{"formula": "Ag2AuTlTiSe4", "sg": "P-42m", "xc": "MACE-MPA-0 (machine-learned potential)", "remark": "without LO-TO splitting", "highest optical phonon frequency at Γ [cm^-1]": 265}
{"formula": "Ti2TaSn", "sg": "P4/mmm", "xc": "GGA-PBEsol", "remark": "without LO-TO splitting", "highest optical phonon frequency at Γ [cm^-1]": 254}
{"formula": "monoclinic Sc2CuAgSe4", "sg": "Cm", "case": "at 1.5 GPa", "xc": "r²SCAN", "remark": "without LO-TO splitting", "highest optical phonon frequency at Γ [cm^-1]": 283}
{"formula": "Cu2ZnZrSe4", "sg": "I-42m", "case": "+1.5% shear strain between [001] and [100]", "xc": "GGA-PBEsol", "remark": "without LO-TO splitting", "highest optical phonon frequency at Γ [cm^-1]": 262}
{"formula": "delta′-dititanium nitride", "xc": "LDA", "remark": "without LO-TO splitting", "highest optical phonon frequency at Γ [cm^-1]": 672}
{"formula": "Ta3As", "sg": "Pm-3n", "xc": "BEEF-vdW", "remark": "without LO-TO splitting", "highest optical phonon frequency at Γ [cm^-1]": 235}
{"formula": "4Hb-tantalum disulfide", "sg": "P63/mmc", "case": "+1% biaxial strain in the (0001) plane, other dimensions held", "xc": "HSE06+D3(BJ)", "remark": "without LO-TO splitting", "highest optical phonon frequency at Γ [cm^-1]": 413, "expt.": "unstrained TaS2 (2H, P63/mmc): highest zone-centre phonon 404 cm⁻¹ (single crystal, 300 K, Raman spectroscopy)"}
{"formula": "K2Li2SeTe", "sg": "P4mm", "case": "-1.2% uniaxial strain along [110]", "xc": "HSE", "remark": "without LO-TO splitting", "highest optical phonon frequency at Γ [cm^-1]": 353}